Simulation summary

Compound & Symmetry & System & Method & Remark & Result & lab value \\
\hline
Ca4Sn3O10 & I4/mmm & - & r²SCAN & - & m$_{h}$* (harmonic average over directions) 1.199 m0 & - \\
Sc2Pd3Au4 & C2/m & - & PET-MAD-S 1.6 (machine-learned potential) & - & minimum optical phonon frequency ω$_{min}$ at the Γ point (imaginary modes negative) 61.52 1/cm & - \\
W-Sn-Pb compound W$_{6}$SnPb & #200 & - & MACE-MPA-0 (machine-learned potential) & - & longitudinal wave velocity of the polycrystalline aggregate 4.673 km/s; transverse sound velocity v$_{t}$ of the polycrystalline aggregate 1.991 km/s; θ$_{D}$^el 260.7 K & - \\
AuSi6F5 & Cmcm & - & rSCAN & doubtful: it includes the strain energy of another functional's geometry & formation energy per atom -1.0 eV/atom & - \\
Li$_{3}$AsO$_{4}$ (lithium arsenate) & #218 & under biaxial strain of +3% in the (001) plane & LDA & - & electron effective mass 0.57 m0 & - \\
V$_{4}$O$_{9}$ (vanadium oxide) & #62 & - & r²SCAN & doubtful: the average over energy may be far from the value at the Fermi level itself, and can even change the other way & density of states N(E) averaged over approximately E$_{F}$ ± 0.4 eV 0.170 states/eV per atom & - \\
Pt-Ni compound PtNi$_{4}$ & #87 & under biaxial strain of +0.8% in the (001) plane & v2-sregTM & - & net spin moment 0.6 μ_B/atom & - \\
Ba$_{3}$SiAlSn$_{2}$ & #44 & - & r2SCAN+D3(BJ)-ATM+SOC & - & density of states N(E) averaged over approximately E$_{F}$ ± 0.2 eV 0.484 states/eV per atom & - \\
MnAl$_{2}$Ge (manganese aluminum germanide) & #63 & ferromagnetic configuration & r²SCAN & doubtful & atomic volume 15 A^3/atom & - \\
CuO (cupric oxide) & #160 & under biaxial strain of +2.4% in the (0001) plane & GGA-PBEsol & - & density of states N(E) averaged over approximately E$_{F}$ ± 0.2 eV 1.269 states/eV per atom; strain energy 5.506 meV/atom; average in-plane normal stress (+ tensile, − compressive) 3.432 GPa & - \\
CaIn2GeCl6 & R3 & - & LDA & - & m$_{h}$* (harmonic average over directions) 1.780 m0 & - \\
Y$_{3}$LuS$_{4}$Te$_{2}$ & #1 & Cm-ordered & GGA-PBEsol & - & calculated electronic band gap 1.6 eV & - \\
ZnWO$_{4}$ (zinc tungstate) & #5 & - & GGA-PBEsol & - & formation energy per atom -1.9 eV/atom & ZnWO4 (P2/c): formation enthalpy -2.126 eV/atom (298 K, Kubaschewski's thermochemical tables) \\
ordered In$_{0.25}$Ga$_{0.5}$Al$_{0.25}$Sb & #82 & - & GGA-PBEsol & - & bulk elastic modulus 50 GPa & - \\
Co$_{3}$Al$_{2}$Se$_{6}$ (cobalt aluminum selenide) & #146 & - & MACE-MPA-0 (machine-learned potential) & - & minimum optical phonon frequency ω$_{min}$ at the Γ point (imaginary modes negative) 47.64 1/cm & - \\
zinc-blende CdSe & F-43m & +1.6% biaxial strain in the (110) plane & AM05 & - & atomic volume 29 A^3/atom & unstrained CdSe (P63mc): volume 28.05 Å³/atom (diffraction) \\
Sn$_{4}$WSe$_{10}$ (tin tungsten selenide) & #160 & - & PET-OMAD-S (machine-learned potential) & doubtful: it includes the strain energy of another functional's geometry & formation energy per atom -0.2 eV/atom & - \\
ordered GeS$_{0.25}$Se$_{0.5}$Te$_{0.25}$ & #119 & - & GGA-PBEsol & - & formation energy per atom -0.2 eV/atom & - \\
LaCoGe (lanthanum cobalt germanide) & #129 & - & GGA-PBEsol & - & density of states N(E) averaged over approximately E$_{F}$ ± 0.2 eV 0.569 states/eV per atom; DOS spin polarization near E$_{F}$ 25.58 %; highest spin moment of any atom 0.475 Bohr magnetons; MAE (positive for easy axis) -0.029 meV/atom; MAE density (easy axis if positive) -0.235 MJ/m³; atomic orbital magnetic moment (most magnetic element) 0.022 Bohr magnetons & - \\
Cr-Ru-Ir-Ga compound CrRuIrGa & #160 & +2% axial strain in the [1-100] direction & r²SCAN & - & average transverse strain -0.487 % & - \\
Al$_{6}$GaP$_{4}$As$_{3}$ & #160 & - & B1WC & - & calculated electronic band gap 1.9 eV & - \\
rhombohedral boron nitride & - & at p = 4.5 GPa & LDA & - & electron effective mass 0.46 m0 & - \\
Pd-Cd compound PdCd & #221 & - & HSE & doubtful & mean carrier speed at the Fermi energy 8.846 10⁵ m/s & - \\
TiTe$_{3}$ (titanium tritelluride) & #123 & under biaxial strain of +2% in the (110) plane & PBEsol+DMFT & - & largest screened d-shell local moment in the paramagnetic phase 1.943 Bohr magnetons; maximum equal-time d-shell moment 2.201 Bohr magnetons; m*/m$_{band}$ 5.141 & - \\
GdRu2GeSi & I4mm & - & GGA-PBEsol & - & density of states N(E) averaged over approximately E$_{F}$ ± 0.2 eV 0.562 states/eV per atom; DOS spin polarization near E$_{F}$ -8.73 %; highest spin moment of any atom 6.807 Bohr magnetons & - \\
cubic ScPb$_{2}$TaO$_{6}$ & #225 & at p = 6 GPa & GGA-PBEsol & - & atomic volume 13 A^3/atom & - \\
YScCu$_{2}$O$_{4}$ (yttrium scandium copper oxide) & #164 & under biaxial strain of -2.4% in the (0001) plane & GGA-PBEsol & - & atomic volume 13 A^3/atom & - \\
Nb2Pt & I4/mcm & - & GGA-PBEsol & - & minimum optical phonon frequency ω$_{min}$ at the Γ point (imaginary modes negative) 90.32 1/cm; reflectance at 589 nm 60.01 %; refractive index n (λ = 589 nm) 3.665; Im(ñ) at 589 nm 3.860; refractive index n (λ = 193 nm) 1.393; Im(ñ) at 193 nm 2.163 & - \\
HfNiSi$_{3}$ (hafnium nickel silicide) & #10 & under biaxial strain of -0.8% in the (100) plane & SevenNet-l3i5 (machine-learned potential) & - & atomic volume 15 A^3/atom & - \\
InTaO$_{4}$ (indium tantalate) & #63 & under biaxial strain of -1.6% in the (001) plane & HSE06+BSE & - & refractive index at λ = 589 nm from the Bethe–Salpeter equation 1.968 & - \\
Fe5B2Pb & I4/mcm & - & MS-B86bl & - & net spin moment 1.2 μ_B/atom & - \\
TaFe2Al & P4/mmm & - & WC & - & formation energy per atom -0.4 eV/atom & - \\